r²SCAN predicts that BaTiO3 (space group No. 11) (remark: doubtful) has a mean lattice thermal conductivity at 300 K of 1.988 W/(m K) and a mean lattice thermal conductivity at 300 K with a single isotope of each element of 1.992 W/(m K). When BaTiO3 (P4mm) is measured, the thermal conductivity is 0.048 W/(cm K) (polycrystal, 300 K).
PET-OMAD-S+D3(BJ) (machine-learned potential) predicts that Cd5Se2Te3 (space group R3m) has a mean lattice thermal conductivity at 300 K of 2.559 W/(m K), a lattice thermal conductivity across the c axis at 300 K of 2.652 W/(m K), a lattice thermal conductivity along the c axis at 300 K of 2.373 W/(m K) and a mean lattice thermal conductivity at 300 K with a single isotope of each element of 2.586 W/(m K).
r²SCAN gives zinc-blende ZnTe a mean lattice thermal conductivity at 300 K of 20.42 W/(m K) and a mean lattice thermal conductivity at 300 K with a single isotope of each element of 21.39 W/(m K). As measured, it has a thermal conductivity of 18 W/(m K) (300 K).
PET-OMAD-S (machine-learned potential) predicts that MgZnS2 (space group No. 160) has a mean lattice thermal conductivity at 300 K of 15.00 W/(m K), a lattice thermal conductivity across the c axis at 300 K of 16.35 W/(m K), a lattice thermal conductivity along the c axis at 300 K of 12.29 W/(m K) and a mean lattice thermal conductivity at 300 K with a single isotope of each element of 15.59 W/(m K).
PET-OMat-S (machine-learned potential) gives HfSnO4 (space group No. 13) a mean lattice thermal conductivity at 300 K of 14.03 W/(m K) and a mean lattice thermal conductivity at 300 K with a single isotope of each element of 14.15 W/(m K).
PET-OMAD-S (machine-learned potential) predicts that chalcopyrite CdSnP2 (space group I-42d) has a mean lattice thermal conductivity at 300 K of 17.59 W/(m K), a lattice thermal conductivity across the c axis at 300 K of 17.66 W/(m K), a lattice thermal conductivity along the c axis at 300 K of 17.47 W/(m K) and a mean lattice thermal conductivity at 300 K with a single isotope of each element of 18.52 W/(m K). In the lab, it shows a thermal conductivity of 14 W/(m K) (chalcopyrite, 300 K).
r²SCAN predicts that RbCdP (space group No. 187) (remark: doubtful: two programs disagree under PBEsol) has a mean lattice thermal conductivity at 300 K of 2.340 W/(m K), a lattice thermal conductivity across the c axis at 300 K of 2.836 W/(m K), a lattice thermal conductivity along the c axis at 300 K of 1.349 W/(m K) and a mean lattice thermal conductivity at 300 K with a single isotope of each element of 2.369 W/(m K).
PBEsol gives Cu2ZnSnS4 (space group I-4) (-1.5% uniaxial strain along [001]) (remark: doubtful: differences from other cells or methods may come from unequal k-meshes, smearings or other settings) a mean lattice thermal conductivity at 300 K of 12.60 W/(m K), a lattice thermal conductivity across the c axis at 300 K of 12.78 W/(m K), a lattice thermal conductivity along the c axis at 300 K of 12.25 W/(m K) and a mean lattice thermal conductivity at 300 K with a single isotope of each element of 12.86 W/(m K). When unstrained Cu2ZnSnS4 (I-4) is measured, the thermal conductivity is 5.1 W/(m K) (single crystal, 295 K, 3-omega method) and the thermal conductivity is 4.72 W/(m K) (300 K).
PET-OMat-S (machine-learned potential) predicts that B3P2Sb (space group No. 156) (+0.5% biaxial strain in the (0001) plane) has a mean lattice thermal conductivity at 300 K of 109.0 W/(m K), a lattice thermal conductivity across the c axis at 300 K of 134.6 W/(m K), a lattice thermal conductivity along the c axis at 300 K of 57.91 W/(m K) and a mean lattice thermal conductivity at 300 K with a single isotope of each element of 122.2 W/(m K).
r²SCAN predicts that LiAgS (space group No. 67) has a mean lattice thermal conductivity at 300 K of 2.614 W/(m K) and a mean lattice thermal conductivity at 300 K with a single isotope of each element of 2.660 W/(m K).
PET-OMAD-S (machine-learned potential) predicts that Ba2BN2Br (space group No. 166) has a mean lattice thermal conductivity at 300 K of 1.575 W/(m K), a lattice thermal conductivity across the c axis at 300 K of 1.927 W/(m K), a lattice thermal conductivity along the c axis at 300 K of 0.870 W/(m K) and a mean lattice thermal conductivity at 300 K with a single isotope of each element of 1.579 W/(m K).
r²SCAN predicts that Ga4AlN5 (space group I-4m2) (at 4 GPa) has a mean lattice thermal conductivity at 300 K of 130.4 W/(m K), a lattice thermal conductivity across the c axis at 300 K of 151.1 W/(m K) and a mean lattice thermal conductivity at 300 K with a single isotope of each element of 148.6 W/(m K).
PBEsol gives ScAlN2 (space group No. 25) (remark: doubtful) a mean lattice thermal conductivity at 300 K of 10.12 W/(m K) and a mean lattice thermal conductivity at 300 K with a single isotope of each element of 10.12 W/(m K).
r²SCAN predicts that HfSiO4 (space group No. 125) (remark: doubtful: two programs disagree under PBEsol) has a mean lattice thermal conductivity at 300 K of 15.10 W/(m K), a lattice thermal conductivity across the c axis at 300 K of 13.29 W/(m K), a lattice thermal conductivity along the c axis at 300 K of 18.73 W/(m K) and a mean lattice thermal conductivity at 300 K with a single isotope of each element of 15.25 W/(m K). In experiments on HfSiO4 (I41/amd), the thermal conductivity is 11 W/(m K) (polycrystal, 295 K).
PET-MAD-S 1.6+D3(BJ) (machine-learned potential) gives Zn2PN3 (space group Cmc21) a mean lattice thermal conductivity at 300 K of 33.11 W/(m K) and a mean lattice thermal conductivity at 300 K with a single isotope of each element of 35.52 W/(m K).
PET-OMat-S (machine-learned potential) predicts that Cd6SeTe5 (space group No. 115) (remark: doubtful) has a mean lattice thermal conductivity at 300 K of 4.222 W/(m K), a lattice thermal conductivity across the c axis at 300 K of 4.241 W/(m K), a lattice thermal conductivity along the c axis at 300 K of 4.183 W/(m K) and a mean lattice thermal conductivity at 300 K with a single isotope of each element of 4.278 W/(m K).
PBEsol predicts that CsZnAs (space group No. 194) (remark: doubtful: two programs disagree under PBEsol) has a mean lattice thermal conductivity at 300 K of 2.485 W/(m K), a lattice thermal conductivity across the c axis at 300 K of 3.133 W/(m K), a lattice thermal conductivity along the c axis at 300 K of 1.189 W/(m K) and a mean lattice thermal conductivity at 300 K with a single isotope of each element of 2.516 W/(m K).
PET-OMAD-S (machine-learned potential) predicts that BaAl2Te4 (space group No. 97) has a mean lattice thermal conductivity at 300 K of 1.205 W/(m K), a lattice thermal conductivity across the c axis at 300 K of 0.776 W/(m K), a lattice thermal conductivity along the c axis at 300 K of 2.063 W/(m K) and a mean lattice thermal conductivity at 300 K with a single isotope of each element of 1.214 W/(m K).
PET-OMat-S (machine-learned potential) gives InAl3P3As (space group Amm2) a mean lattice thermal conductivity at 300 K of 23.66 W/(m K) and a mean lattice thermal conductivity at 300 K with a single isotope of each element of 23.70 W/(m K).
PET-OMat-S+D3(BJ) (machine-learned potential) gives NaBeSb (space group No. 194) a mean lattice thermal conductivity at 300 K of 6.492 W/(m K), a lattice thermal conductivity across the c axis at 300 K of 8.910 W/(m K), a lattice thermal conductivity along the c axis at 300 K of 1.656 W/(m K) and a mean lattice thermal conductivity at 300 K with a single isotope of each element of 6.535 W/(m K).
PET-OMat-S (machine-learned potential) predicts that CaAl2Si2-type BaCd2As2 (at 0.5 GPa) has a mean lattice thermal conductivity at 300 K of 2.472 W/(m K), a lattice thermal conductivity across the c axis at 300 K of 2.672 W/(m K), a lattice thermal conductivity along the c axis at 300 K of 2.073 W/(m K) and a mean lattice thermal conductivity at 300 K with a single isotope of each element of 2.489 W/(m K). Measurements on BaCd2As2 (P-3m1) at ambient pressure find a thermal conductivity of 2.83 W/(m K) (polycrystal, 295 K, laser flash) and a thermal conductivity of 2.8 W/(m K) (polycrystal, 300 K, less the electrons' part).
PET-OMAD-S+D3(BJ) (machine-learned potential) gives Rb3TeF (space group Pm-3m) a mean lattice thermal conductivity at 300 K of 0.942 W/(m K) and a mean lattice thermal conductivity at 300 K with a single isotope of each element of 0.948 W/(m K).
PET-OMat-S (machine-learned potential) predicts that GaAl2N3 (space group No. 186) (-1% biaxial strain in the (0001) plane) has a mean lattice thermal conductivity at 300 K of 147.8 W/(m K), a lattice thermal conductivity across the c axis at 300 K of 170.8 W/(m K), a lattice thermal conductivity along the c axis at 300 K of 101.9 W/(m K) and a mean lattice thermal conductivity at 300 K with a single isotope of each element of 155.9 W/(m K).
PET-MAD-S 1.6 (machine-learned potential) predicts that ScInAl2N4 (space group No. 115) (-2.4% biaxial strain in the (100) plane) has a mean lattice thermal conductivity at 300 K of 69.54 W/(m K), a lattice thermal conductivity across the c axis at 300 K of 89.02 W/(m K), a lattice thermal conductivity along the c axis at 300 K of 30.57 W/(m K) and a mean lattice thermal conductivity at 300 K with a single isotope of each element of 69.83 W/(m K).